Computed values

ordered Mg0.375Zn0.625S0.75Se0.25 in P3m1 / M08-HX / calculated minimum direct band gap: 5.250 eV
Ba3As2Sb in P-62m, -3.6% biaxial strain in the (10-10) plane, other dimensions held / HSE / calculated minimum direct band gap: 1.064 eV / average in-plane stress (σxx + σyy)/2 (tensile > 0): -3.049 GPa
Na2GeI4 in I4/mmm / HSE / calculated minimum direct band gap: 1.084 eV
AuVF6 in R-3, +3% strain along [0001], no Poisson relaxation / GW (G₀W₀@PBEsol) / calculated minimum direct band gap: 2.720 eV
ordered Ga0.5Al0.5P0.5As0.5 in Pmm2, under 1.5 GPa pressure / evGW0@r2SCAN / calculated minimum direct band gap: 2.215 eV
AsNS2F6 in C2/m / N12-SX / calculated minimum direct band gap: 3.491 eV
C14H16N2O6 in P-1, under 2 GPa pressure / DD-r2SCANH / calculated minimum direct band gap: 3.290 eV
Na2BrI in Imma / GW (G₀W₀@PBEsol) / calculated minimum direct band gap: 5.675 eV
C6H9FO4 in P212121 / r2SCAN+D4 / calculated minimum direct band gap: 4.609 eV
BaAg2GeS3Se in P21, (100) in-plane biaxial strain of -3% / HSE / calculated minimum direct band gap: 1.611 eV / E(ε) − E(0): 8.353 meV/atom / average in-plane stress (σxx + σyy)/2 (tensile > 0): -1.800 GPa
ordered GeSe0.5Te0.5, nanosheet, biaxially strained in plane by -0.75% / HSE / calculated minimum direct band gap: 1.266 eV / E(ε) − E(0): 1.010 meV/atom / mean in-plane stress (σxx + σyy)/2 (negative in compression): -0.392 N/m
ordered Cd0.125Hg0.375Mg0.5S0.25Se0.75 in Cm, -2% strain applied along the [010] axis / GW (G₀W₀@r2SCAN) / calculated minimum direct band gap: 1.098 eV
CaSiP2O8 in C2/c / GGA-PBEsol / calculated minimum direct band gap: 5.812 eV
Hf4ZrTiS2Se10 in P1, (001) in-plane biaxial strain of +3% / vdW-DF-cx / calculated minimum direct band gap: 0.368 eV
MgCN2 in R-3m, (11-20) in-plane biaxial strain of -1% / M06-SX / calculated minimum direct band gap: 6.081 eV
Pb4SnSe2Te3 in Imm2, (010) in-plane biaxial strain of +1.5% / r²SCAN / calculated minimum direct band gap: 0.733 eV
CH4N2S in Pmc21, under 1 GPa pressure / rVV10 / calculated minimum direct band gap: 3.068 eV
InGa4P2As3 in Imm2 / DFT-LDA / calculated minimum direct band gap: 0.323 eV
HgCr2O4 in I41/amd / GW (G₀W₀@r2SCAN) / calculated minimum direct band gap: 2.189 eV
Be2BO3H in R-3c, (0001) in-plane biaxial strain of +3% / HSEsol / calculated minimum direct band gap: 7.396 eV
PbCd2Se2Te in P3m1, keeping the PbMg2Se2Te lattice / HSE (remark: doubtful) / calculated minimum direct band gap: 1.122 eV
BaScAgSe3 in P21/m / WC / calculated minimum direct band gap: 0.676 eV
scheelite-type ScVO4, +1% biaxial (001) strain at constant perpendicular cell length / HSE / calculated minimum direct band gap: 4.061 eV / E(ε) − E(0): 2.572 meV/atom / average in-plane stress (σxx + σyy)/2 (tensile > 0): 4.260 GPa [expt.: unstrained ScVO4 (I41/amd): optical gap 3.49 eV (77 K, lowest band of the luminescence excitation spectrum)]
double perovskite Sr2AlTaO6 / HSE / calculated minimum direct band gap: 5.210 eV / energy relative to the P4/mmm (form 1) phase: -49.51 meV/atom
C10H10Br4N2Pt in C2/m, keeping the C10H10Cl4N2Pt lattice / HSE06+D3(BJ) / calculated minimum direct band gap: 1.926 eV
Sb2Si3S9 in P63/m, (0001) in-plane biaxial strain of +2% / HSE06+D3(BJ) / calculated minimum direct band gap: 2.875 eV
Cl in Cmce, under 6 GPa pressure / RS-DDH / calculated minimum direct band gap: 4.541 eV
C4H6N6O3 in C2/c, (001) in-plane biaxial strain of +2.4% / r²SCAN / calculated minimum direct band gap: 2.625 eV
moissanite-6H (SiC), +3.6% [11-20]/[1-100] shear strain / DD-RSH-CAM / calculated minimum direct band gap: 4.267 eV [expt.: unstrained SiC (cubic, F-43m): smallest direct gap 6.0 eV (300 K)]
Sr2CdO3 in I4/mmm / HSE12 / calculated minimum direct band gap: 3.579 eV
GaBN2 in R3m / GW (G₀W₀@HSE06) / calculated minimum direct band gap: 5.449 eV
Zn3Pb5S8 in Pm / HSE / calculated minimum direct band gap: 2.170 eV